Calculated properties

BiY₃O₄Se₂ in Amm2, -0.5% biaxial strain parallel to (010); LDA; electron effective mass: 0.95 electron masses
ZrTaCN in R3m; revTPSS (remark: doubtful: it includes the strain energy of another functional's geometry); formation energy: -1.21 eV per atom
V in Im-3m; PET-OMAD-S (machine-learned potential); elastic constant C11: 214.2 GPa; elastic constant C12: 136.2 GPa; elastic constant C44: -5.29 GPa; vs expt.: C11 228.7 GPa (bcc, 298 K), C12 119 GPa (bcc), C44 43.2 GPa (bcc, 298 K)
In₂Tl₃Nd₂Eu in Cmcm; PBE+U; formation energy: -0.40 eV per atom
Ag₃Au in Cmmm; PET-OMat-S (machine-learned potential); lowest optical phonon at the zone centre (negative if imaginary): 62.30 cm⁻¹
W₂RbO₆ in Fm3̄m; PBEsol; lattice constant a: 7.762 Å; density: 7.801 g/cm³; mean distance to the nearest neighbour: 2.030 Å; shortest distance from O to its first shell of neighbours: 1.940 Å; longest distance from O to its first shell of neighbours: 1.940 Å
ordered Cd₀.₅Zn₀.₅S in P3m1, ordering with P3m1 symmetry, 12% of pairs unlike; PBEsol; density: 4.577 g/cm³; mean distance to the nearest neighbour: 2.398 Å; lattice constant a: 3.937 Å; lattice constant c: 26.15 Å
CrHoB₃C in Pbam; PBE; formation energy: -0.48 eV per atom
GaBP₂ in P3m1, +1% biaxial strain parallel to (0001); PET-OMat-S (machine-learned potential); volume: 16.3 Å³ per atom
Fe₃Zr₂Ge in P6₃/mmc, uniaxial [0001] strain of +3%; SevenNet-0 (machine-learned potential); energy relative to the unstrained cell: 6.427 meV/atom; uniaxial stress, positive in tension: 4.595 GPa
ordered Ta₀.₅Nb₀.₅SeSI₂, sheet, uniaxial strain of +3% in the sheet plane, transverse to the shortest primitive vector; HSE06@PBE; calculated band gap: 2.19 eV
PdSe in P42/m, -2.4% uniaxial strain along [110]; CHGNet 0.3.0 (machine-learned potential); volume: 20.6 Å³ per atom; vs expt.: unstrained PdSe (P42/mbc): volume 19.50 Å³/atom (153 K, diffraction)
RbBr in Fm-3m, on the lattice of RbCl; PBEsol (remark: without LO-TO splitting); highest zone-center phonon: 117 cm⁻¹; vs expt.: RbBr (Fm-3m): highest zone-centre phonon 88 cm⁻¹ (film, far-infrared transmission)
ordered HfW₀.₅Mo₀.₅N₂ in P4mm, at the lattice parameters of Hf₂ZrMoN₄; PBE; density of states within about 0.2 eV of the Fermi level: 0.529 states/eV per atom
ordered Nb₀.₅Ta₀.₅Co in P4/mmm; SevenNet-0 (machine-learned potential); elastic constant C44: 15.44 GPa; Poisson's ratio (Hill average): 0.447; longitudinal speed of sound in a polycrystal: 4.241 km/s; transverse speed of sound in a polycrystal: 1.312 km/s; elastic Debye temperature: 181.5 K
Mo10RuFe4 in Amm2; PBE; magnetic moment: 0.17 μB per atom
VBiBr₆, sheet, uniaxial strain εxx = +1%, x ∥ shortest lattice vector; HSE06; calculated band gap: 2.33 eV
Co₂RhTa in P4/mmm, +1.5% (100) biaxial strain, out-of-plane dimension fixed; PBE; density of states within about 0.2 eV of the Fermi level: 0.850 states/eV per atom; mean Fermi velocity: 2.993 10⁵ m/s; energy relative to the unstrained cell: 10.14 meV/atom; mean in-plane stress, positive in tension: 7.823 GPa
Ni₆Pr₃Si₂ in Im3̄m; PBE; formation energy: -0.51 eV per atom
SnSi₅C₆ in R3, uniaxial [11̄00] strain of -2.25%; GFN1-xTB (tight binding); calculated smallest direct gap: 2.785 eV
SnHfS₄ in Pc; PBE0; calculated smallest direct gap: 2.026 eV
MnCs₂Cl₆ in Fm3̄m; LDA; largest spin moment on one atom: 2.742 μB
ordered Si₀.₂₅Ge₀.₇₅O₂ in C2; LAK (remark: doubtful: it includes the strain energy of another functional's geometry); formation energy: -2.09 eV per atom
C15 V₂Zr in Fd3̄m, -2.4% biaxial strain parallel to (001); r2SCAN; density of states within about 0.2 eV of the Fermi level: 1.957 states/eV per atom; energy relative to the unstrained cell: 1.353 meV/atom; mean in-plane stress, positive in tension: -1.172 GPa
V2N in I41/amd; SCAN (remark: doubtful: it includes the strain energy of another functional's geometry); formation energy: -0.95 eV per atom; vs expt.: V2N (P-31m): formation enthalpy -264.5 kJ/mol (298 K)
GaSbSe₃, sheet; optB86b-vdW; electron effective mass: 0.33 electron masses
NbZr₂HfO₈ in Pmm2, uniaxial [001] strain of +0.8%; PBEsol (remark: doubtful); density of states within about 0.4 eV of the Fermi level: 0.259 states/eV per atom
Au₃Co in Pm3̄m; EAM (force field) (remark: not the ground state; without LO-TO splitting); highest zone-center phonon: 161 cm⁻¹
3C-SiC in F-43m, +1.2% uniaxial strain along [001]; MACE-MPA-0 (machine-learned potential); energy relative to the unstrained cell: 1.157 meV/atom; uniaxial stress, positive in tension: 2.959 GPa
Mg₅LiO₃F₅ in R3m; SevenNet-0 (machine-learned potential); bulk modulus: 78 GPa
Th2N2Se in I4/mmm, on the lattice of Th2N2Te; PBEsol (remark: without LO-TO splitting); highest zone-center phonon: 535 cm⁻¹
Si₃Ge₂Sn in P3m1; GFN1-xTB (tight binding); volume: 24.1 Å³ per atom